GaInPAs(11-20) slab (space group R3m, no. 160), 6.2-Å-thick slab by PBEsol+D3(BJ) (remark: doubtful: it includes the strain energy of another functional's geometry) → E_surf 0.98 J m-2
tetragonal SrTiO3 (space group I4/mcm), neutral Ti vacancy, 40-atom cell by PBEsol → avg. 1NN radial relaxation around the defect (+ outward, − inward) 0.092 Å, maximum change in position of a host atom 0.164 Å
LiCa2Ag3 (space group P-3m1) by PBE → E_f -0.25 eV atom⁻¹
AuCu3-type Pd3La, neutral palladium interstitial (Pd_i), Pd-rich limit, 32-atom supercell by r²SCAN → energy of formation -0.05 eV
Ni4WHf, (100)-oriented film, thickness ≈ 8 Å, indexed as {001} in the underlying tetragonal cell, Pt substituted for the outermost Ni by SCAN → E_vac − E_F 5.24 eV
HfWTi2O8 (space group Cmm2) by r²SCAN → DOS near E_F (about ±0.4 eV) 0.268 states/eV per atom, spin polarization ratio near the Fermi energy 76.38 %, largest atomic spin magnetic moment 0.491 Bohr magnetons
C49 HfSi2 (space group Cmcm), (100) surface, 7.3 Å film by PBEsol → E_vac − E_F 4.64 eV; vs expt.: HfSi2 (Cmcm): work function 4.51 eV (298 K)
Sn2Li7 (space group Cmmm, no. 65), neutral lithium vacancy (V_Li) (site 1 of 6), cell size N_atoms = 36 by PBEsol → DOS near E_F (about ±0.4 eV) 0.184 states/eV per atom
Sc2InYN4 (space group Pmm2, no. 25) by PBE → cell volume per atom 12.7 Å³/atom
Ta4MoWC2N4 (space group Cm) by PBE → cell volume per atom 10.7 Å³/atom
epsilon-Ti2N by RPBE (remark: doubtful: it includes the strain energy of another functional's geometry) → E_f -1.19 eV atom⁻¹; vs expt.: formation enthalpy -397.4 kJ/mol (handbook value quoted as experimental)
VScSr2O6 (space group I4/m, no. 87) by PBE → E_f -2.95 eV atom⁻¹